DFT results

| Compound | Space group | System | experiment | Method | Remark | Result |
|---|---|---|---|---|---|---|
| In3Li5O4 | C2/m | - | - | SevenNet-0 (machine-learned potential) | - | E_f -1.2 eV atom⁻¹ |
| RuPBr | P-6m2, hexagonal | at p = 1 GPa | - | HSE03 | - | computed band gap Eg 0.0 eV |
| InGa2AlSb4 (indium gallium aluminum antimonide) | R3m, rhombohedral | biaxially strained by -3% in the (0001) plane | - | r²SCAN | - | unit cell dimension a 4.287 angstrom; lattice parameter c 44.06 angstrom; calculated density 5.458 g/cm^3; nearest-neighbor distance averaged over all atoms 2.653 angstrom; distance from aluminum to the closest atom in its first coordination shell 2.642 angstrom; longest center-to-vertex distance in the Al coordination polyhedron 2.657 angstrom |
| CoNiO2 (cobalt nickel oxide) | C2/m, monoclinic | - | - | PBEsol | - | max. atomic spin moment ms 2.241 μ_B |
| InGaN2 | P-4m2 | - | In0.5Ga0.5N (alloy, wurtzite, P63mc): band gap = 1.75 eV (film, 295 K, optical absorption) | PBE+D4 | - | computed minimum vertical band gap 0.305 eV |
| GaAl5As6 (gallium aluminum arsenide) | P3m1, trigonal | - | - | PET-MAD-S 1.6+D3(BJ) (machine-learned potential) | - | volume per atom 23 Å^3/atom |
| Ba3SrTe4 (barium strontium telluride) | Pm-3m, cubic | - | - | HSE06@PBE | - | computed band gap Eg 2.2 eV |
| HfSn3S8 (hafnium tin sulfide) | R-3m, rhombohedral | uniaxially strained by -1.5% along [1-100] | - | PBE | - | directional harmonic mean hole mass ⟨1/mh*⟩⁻¹ 0.947 m_e; strain-induced change in total energy 1.122 meV per atom; uniaxial stress (tension positive) -0.933 GPa |
| HfGeO4 | P-42_1m, tetragonal | biaxially strained by -1.2% in the (001) plane | - | MACE-MPA-0 (machine-learned potential) | - | strain-induced change in total energy 3.195 meV per atom; average in-plane stress (σxx + σyy)/2 (tensile > 0) -3.920 GPa |
| Pt4Ni2CuAgAl8 | Imm2 | +3% biaxial strain in the (001) plane | - | PBE | - | unit cell dimension a 6.238 angstrom; b 6.325 angstrom; lattice parameter c 11.67 angstrom; calculated density 9.271 g/cm^3; nearest-neighbor distance averaged over all atoms 2.598 angstrom; distance from aluminum to the closest atom in its first coordination shell 2.564 angstrom |
| Li2HfWO6 (lithium hafnium tungsten oxide) | C2, monoclinic | uniaxially strained by +1.6% along [001] | - | CHGNet 0.3.0 (machine-learned potential) | - | volume per atom 13 Å^3/atom |
| KCoHf2F11 (potassium cobalt hafnium fluoride) | C2/m, monoclinic | - | - | PBE+U | - | volume per atom 16 Å^3/atom |
| Rb2PtH6 (rubidium platinum hydride) | Fm-3m, cubic | fixed Cs2PtH6 cell | - | PBEsol | doubtful | incompressibility 9 GPa |
| TiHfO4 (titanium hafnium oxide) | Cmmm, orthorhombic | biaxially strained by +0.8% in the (001) plane | - | LDA | - | volume per atom 11 Å^3/atom |
| D022 MoAl3 | - | - | - | PBE | - | wavenumber of the lowest-lying optical phonon at the Brillouin zone centre (negative if imaginary) 191.4 cm⁻¹ |
| Cs2Sn2Cl3Br3 | P4mm, tetragonal | +1.6% [100] uniaxial strain, lateral dimensions fixed | unstrained CsSnCl1.5Br1.5 (alloy, Pm-3m): band gap = 2.26 eV (diffuse reflectance) | PBE | - | computed band gap Eg 0.7 eV |
| WO2 (tungsten oxide) | - | 2D sheet | - | PBE0@PBE | - | CBM depth below vacuum 4.2 eV |
| Ni2AsSb | P-6m2 | - | - | PBE | - | unit cell dimension a 3.815 angstrom; lattice parameter c 5.113 angstrom; calculated density 8.091 g/cm^3; nearest-neighbor distance averaged over all atoms 2.494 angstrom; distance from arsenic to the closest atom in its first coordination shell 2.518 angstrom; longest center-to-vertex distance in the As coordination polyhedron 2.518 angstrom |
| InSc3N4 | Pmm2 | +1% biaxial strain in the (001) plane | - | PBE | doubtful | directional harmonic mean hole mass ⟨1/mh*⟩⁻¹ 0.406 m_e |
| Pd3Cu intermetallic | I4/mmm, tetragonal | - | - | PBEsol | - | c13 169.2 GPa; c33 241.3 GPa; c44 87.79 GPa; isotropic Poisson ratio (VRH) 0.367; polycrystalline longitudinal sound velocity 4.853 km/s; transverse wave speed cT in a polycrystalline solid 2.225 km/s |
| rutile TiO2 | P42/mnm | -1% biaxial strain in the (001) plane | - | PET-OMat-S (machine-learned potential) | - | wavenumber of the lowest-lying optical phonon at the Brillouin zone centre (negative if imaginary) -113.2 cm⁻¹ |
| Sn3GeO4 | P2_1, monoclinic | - | - | r²SCAN | - | computed band gap Eg 1.7 eV |
| SbInSe2Te | R3m, rhombohedral | - | - | r2SCAN+D3(BJ)-ATM | doubtful: it includes the strain energy of another functional's geometry | E_f -0.4 eV atom⁻¹ |
| BaSrZr2O6 (barium strontium zirconium oxide) | Fm-3m, cubic | at p = 4 GPa | - | PBE | - | volume per atom 14 Å^3/atom |